| compound | space group | system | method | remark | result | experiment |
|---|---|---|---|---|---|---|
| Ca2CoCuO4 | Immm | Immm order with 100% unlike pairs | CHGNet 0.3.0 (machine-learned potential) | - | ω_max(Γ) of the simulation cell 542.7 1/cm; total energy with respect to the Cmmm-ordered phase -5.547 meV/atom | - |
| Sr3As2O4Te2 | R-3m | - | HSE06+D3(BJ) | - | computed smallest valence-to-conduction band gap at the same k-point 2.336 eV; directionally averaged hole effective mass (harmonic mean) 0.352 m₀ | - |
| TaV2C2 | C2/c | lattice fixed to that of Zr2TaC2 | DFT (r2SCAN) | - | computed energy gap 0.00 eV | - |
| Ir7Nb5 | Pmm2 | (001) plane strained biaxially by +2.4% | MS-PBEl | - | density of states within about 0.4 eV of the Fermi energy 0.838 states/eV per atom | - |
| HgNaSe | C2/m | [001] axis strained uniaxially by +2% | TASK | - | electron band mass 0.38 m₀ | - |
| MnCa2Br6 | R-3 | - | SCAN | - | total magnetic moment per atom 0.56 Bohr magnetons per atom | - |
| PbB2SnO6 | R-3 | - | DFT (PBEsol) | - | compression modulus 118 GPa | - |
| Hg2CdSeTe2 | P3m1 | - | hybrid DFT (HSE06) | - | computed smallest valence-to-conduction band gap at the same k-point 0.169 eV | - |
| GaNi3Co4 | I4/mmm | - | MACE-MPA-0 (machine-learned potential) | - | elastic stiffness constant C44 116.3 GPa; Voigt-Reuss-Hill Poisson ratio ν_VRH 0.305; speed of sound (longitudinal, polycrystalline) 5.853 km s⁻¹; isotropic aggregate VS 3.099 km s⁻¹; Debye temperature (elastic) 460.0 K | - |
| Fe3Se4 (triiron tetraselenide) | C2/m | - | r2SCAN+rVV10 | - | computed energy gap 0.00 eV | band gap 0 eV (metallic, no gap) |
| Ni3Ag6In2 | C2/m | - | MACE-MPA-0 (machine-learned potential) | - | G_VRH 26.19 GPa; Young's modulus (Voigt–Reuss–Hill average) 72.04 GPa; Voigt-Reuss-Hill Poisson ratio ν_VRH 0.376; speed of sound (longitudinal, polycrystalline) 3.692 km s⁻¹; isotropic aggregate VS 1.648 km s⁻¹; Debye temperature (elastic) 217.5 K | - |
| BaO6Br2 | C2/c | - | SevenNet-0 (machine-learned potential) | doubtful: it relaxed to a cell whose proportions differ from the given one's by over 8% | average volume per atom 19.7 A^3/atom | volume 17.99 Å³/atom (diffraction) |
| BaSrAgCuO4 | Pmmm | - | PET-MAD-S 1.6 (machine-learned potential) | - | average volume per atom 15.0 A^3/atom | - |
| Ga5Co4Rh | P4/mmm | [001] axis strained by +1%, remaining dimensions unchanged | SevenNet-l3i5 (machine-learned potential) | - | strain energy Es 0.830 meV/atom; axial stress under uniaxial loading (tensile positive) 2.116 GPa | - |
| In2Cu2Rh4BC | I4/mmm | - | mBEEF | - | density of states within about 0.2 eV of the Fermi energy 0.299 states/eV per atom | - |
| Ni5Co | Cmmm | - | MEAM (force field) | - | compression modulus 193 GPa | - |
| In2CuAgNi2 | P3m1 | - | DFT (r2SCAN) | doubtful: it includes the strain energy of another functional's geometry | ΔEf 0.03 eV per atom | - |
| Al4Cu3Ru | P4/mmm | - | DFT (PBEsol) | - | density of states within about 0.2 eV of the Fermi energy 0.362 states/eV per atom; G_VRH 57.11 GPa; Young's modulus (Voigt–Reuss–Hill average) 152.3 GPa; elastic stiffness constant C11 263.9 GPa; elastic stiffness constant C12 54.31 GPa; elastic stiffness constant C13 138.9 GPa | - |
| Bi5Zr3In | P6/mmm | - | DFT (PBEsol) | doubtful | density of states within about 0.2 eV of the Fermi energy 0.660 states/eV per atom | - |
| LaSc3As4Se4 | Pm | - | N12 | - | ΔEf -1.21 eV per atom | - |
| WNbSe2Te2 | P3m1 | (0001) plane strained biaxially by +0.5% | r2SCAN+rVV10 | - | lattice strain Δd/d0 of the (0001) planes -0.230 % | - |
| In3Ga2AlP6 | Pm | at 6 GPa | DFT (r2SCAN) | - | directionally averaged hole effective mass (harmonic mean) 0.362 m₀ | - |
| Pt6Sc2B | Fm-3m | - | AM05 | - | density of states within about 0.2 eV of the Fermi energy 0.706 states/eV per atom | - |
| ordered Sn0.25Ge0.75Te | Pmmm | - | DFT (r2SCAN) | - | ΔEf -0.05 eV per atom | - |